Q: What does r2SCAN, from the optical spectrum give for rhombohedral ordered Na₀.₅Li₁.₅CuSn (space group R3m, rhombohedral)?
A: The ω_p,intra is 6.11 eV.

Q: What does r2SCAN give for tetragonal BaNa₂O (space group P4/nmm, tetragonal)?
A: The volume is 29.2 A^3/atom.

Q: What does r2SCAN give for the (11-20) surface of Ca2Mg2AlON3 (space group P3m1)?
A: The surface energy is 1.60 J m-2.

Q: What does PBEsol give for hexagonal TiUPa (space group P6̄m2, hexagonal)?
A: The bulk modulus is 130 GPa.

Q: What does r2SCAN give for cubic Fe₇Ge (space group Im3̄m, cubic)?
A: The E_form is -0.05 eV per atom.

Task: estimate the strained cells' stresses (r2SCAN+rVV10) result for cubic Sn₂Ag₃Si₃P₆ (space group I4̄3m, cubic) (temperature: 600, bands: hse06, carriers: holes, doping: 19).
Answer: input longitudinal modulus for the AMSET calculation 134 GPa

Task: estimate the r2SCAN result for the (100) surface plane of monoclinic TcZr₈ (space group C2/m, monoclinic).
Answer: work function Φ 3.33 eV

Task: estimate the r2SCAN result for NaYCd2S4 (space group P-3m1).
Answer: G-modulus 20 GPa and Young's modulus E 53 GPa

Q: What does r2SCAN+rVV10 give for IrSb2 (space group P21/c)?
A: The computed bandgap energy is 0.59 eV.
As measured, it has a band gap of 0.98 eV (polycrystal, from high-temperature transport measurements).

Task: estimate the r2SCAN result for tetragonal Y₅As₄Se (space group I4/m, tetragonal).
Answer: G-modulus 58 GPa and Young's modulus E 140 GPa

Task: estimate the r2SCAN+U result for monoclinic FeMnCs₆O₆ (space group P2₁, monoclinic).
Answer: E_form -1.61 eV per atom

Task: estimate the r2SCAN result for tetragonal ZrLu₂N₃ (space group I4/mmm, tetragonal).
Answer: volume 12.7 A^3/atom

Q: What does r2SCAN+rVV10 give for the (101) surface plane of monoclinic ordered K₀.₅Na₀.₅AlSb₄ (space group P2₁/m, monoclinic) (remark: perhaps lowered by a distortion)?
A: The surface energy is 0.54 J m-2.

Q: What does PBEsol give for hexagonal Ta₂Hf₂C₂SbP (space group P6̄m2, hexagonal)?
A: The E_form is -0.84 eV per atom.

Task: estimate the r2SCAN result for triclinic Al₁₁Mg₄Ge₄BN₂₀ (space group P1, triclinic).
Answer: volume 10.6 A^3/atom

Task: estimate the Boltzmann equation in r2SCAN result for hexagonal NbKO₂ (space group P6₃/mmc, hexagonal) (temperature: 300).
Answer: r2SCAN direction-averaged lattice thermal conductivity κ_L at 300 K 27.4 W m-1 K-1, smallest eigenvalue of the κ_L tensor at 300 K (r2SCAN-BTE) 10.12 W m-1 K-1, κ_L anisotropy (max/min) at 300 K from the r²SCAN phonon BTE 3.56, r2SCAN BTE mode-averaged phonon linewidth normalized by frequency at 300 K 0.68 % and coherence fraction κ_C/(κ_P + κ_C) at 300 K from r2SCAN BTE calculations 0.35 %